Simulation summary

formula & symmetry & system & functional & remark & result & experiment \\
\hline
CaZnOSe & P6_3mc & - & HSE06 & without LO-TO splitting & highest-frequency Γ mode without LO–TO splitting 607 1/cm & - \\
AgZn2GaSe4 & I-42m & - & r²SCAN & - & calculated band-gap energy 1.27 eV & - \\
V3Te2 & I4/mmm & - & LDA & - & frequency of the lowest Γ-point optical mode (negative values denote imaginary frequencies) 43.31 1/cm & - \\
Ni3InSn2 & P6/mmm & (0001) biaxial strain, ε = +3% & PET-OMat-S (machine-learned potential) & - & total energy per atom referenced to zero strain 18.72 meV/atom; direction-averaged in-plane stress σip (positive for tension) 5.295 GPa & - \\
Ga2Al3PSb4 & R3m & - & TASK & - & calculated band-gap energy 1.09 eV & - \\
w-BN & P63mc & +2.4% uniaxial strain along [1-100], other dimensions held & r²SCAN & - & mean distance to the closest neighbouring atom 1.571 Å; minimum first-shell distance around B 1.571 Å; first-shell B bond distance (max.) 1.594 Å & - \\
AlNbO4 (aluminum orthoniobate) & F-43m & - & r²SCAN & - & volume 23.6 Å³/atom & - \\
Ni6BSn2 & Fm-3m & - & AM05 & - & volume 11.8 Å³/atom & - \\
AgYSn2 & P4/mmm & - & SCAN & doubtful & Fermi velocity averaged over the Fermi surface 6.657 10⁵ m/s & - \\
CdZn4S4Te & R3m & - & r²SCAN & - & harmonic mean of the directional hole effective masses 0.320 m_0 & - \\
Cd5Ag & P4/mmm & - & r²SCAN & - & crystal density 8.981 g/cm3; mean distance to the closest neighbouring atom 3.027 Å; lattice constant a 3.086 Å; c lattice constant 13.01 Å; mean distance d_avg of the 12 nearest atoms from the Cd site 3.095 Å & - \\
BaAu2P4 & Fddd & - & HSE06 & - & volume 23.4 Å³/atom & volume 22.54 Å³/atom (293 K, diffraction) \\
ZrTaMoSi6 & P2 & - & BLYP & - & volume 15.7 Å³/atom & - \\
ScRhCu2 & P4/mmm & - & r²SCAN & - & formation enthalpy -0.49 eV per atom & - \\
Gd2Si2O7 (gadolinium disilicate) & C2/m & (100) in-plane biaxial strain of +1.5%, no out-of-plane cell relaxation & HSE06 & without LO-TO splitting & highest-frequency Γ mode without LO–TO splitting 1060 1/cm & - \\
Cs2KInBr4 & P2/m & at 1.5 GPa & PET-OMAD-S (machine-learned potential) & - & volume 36.9 Å³/atom & - \\
LuO2 & C2/m & - & r²SCAN & - & εs 10.6 & - \\
NbAsS & Immm & -3% uniaxial strain along [001] & r²SCAN & - & average DOS within approximately ±0.2 eV of the Fermi level 0.705 states/eV per atom; total energy per atom referenced to zero strain 6.180 meV/atom; uniaxial stress σ (positive in tension) -3.787 GPa & - \\
C6N6O3 & P63/m & - & HSE06+D3(BJ) & - & calculated band-gap energy 3.79 eV & - \\
Ni5AuAg2 & Fmm2 & - & PBEsol+DMFT & - & largest long-lived d-shell local moment in the paramagnetic state 0.423 μB; max. d-shell μ_inst 1.018 μB; quasiparticle mass enhancement 2.853 & - \\
CdZn3Hg2S5Se & Cm & (001) biaxial strain, ε = +1.2% & Stillinger-Weber (force field) & without LO-TO splitting & highest-frequency Γ mode without LO–TO splitting 442 1/cm & - \\
Ba2SrNSb & P4/mmm & - & AM05 & - & bulk modulus 42 GPa & - \\
Be2MgCdSe4 & I-4 & - & r²SCAN & - & calculated smallest valence-to-conduction band gap at the same k-point 2.901 eV & - \\
YB2 & C2/m & on the lattice of YC2 & HSE06 & - & calculated band-gap energy 0.00 eV & unstrained YB2 (phase not stated): band gap 0 eV (metallic, no gap) \\
Al2Si2SO5 & Cm & - & PBEsol & - & εs 9.0 & - \\
K2Al2Se3Te & C2 & - & r²SCAN & - & formation enthalpy -1.20 eV per atom & - \\
Rb2CdZrO4 & I-4 & - & MACE-MPA-0 (machine-learned potential) & - & volume 21.2 Å³/atom & - \\
C2N2 (oxalonitrile) & Pbca & P = 1 GPa & HSE06+D3 & - & first-shell C bond distance (max.) 1.152 Å; relative volume change -10.40 % & - \\
MgYNO & P4/mmm & - & MACE-MPA-0 (machine-learned potential) & - & bulk modulus 156 GPa & - \\
alpha-AuO2F6 & - & P = 4 GPa & rev-vdW-DF2 & - & highest spin magnetic moment among all atomic sites 0.419 μB & - \\
YScCuAg & F-43m & on the lattice of YScAuAg & LDA & - & average DOS within approximately ±0.2 eV of the Fermi level 0.692 states/eV per atom; Fermi velocity averaged over the Fermi surface 4.368 10⁵ m/s & - \\
SrNiF6 & R-3m & at 8 GPa & PBEsol & - & volume 11.0 Å³/atom & SrNiF6 (R-3m) at ambient pressure: volume 12.02 Å³/atom (diffraction) \\